In3Te3I (Pnma): theory against experiment

Volume: lab: 35.72 Å³/atom (diffraction) | calculated: r2SCAN+rVV10 36.43 Å³/atom